DFT results

[rSCAN] orthorhombic PVO₄ [Cmcm, orthorhombic], spins ferromagnetic: maximum local spin moment = 1.549 Bohr magnetons; vs experiment: PVO4 (Cmcm): ordered moment 0.8 μB (for V, at 2 K, by neutron diffraction, on a powder)
[PBE+U] CuNi2P2O8 [P21/c]: maximum local spin moment = 1.800 Bohr magnetons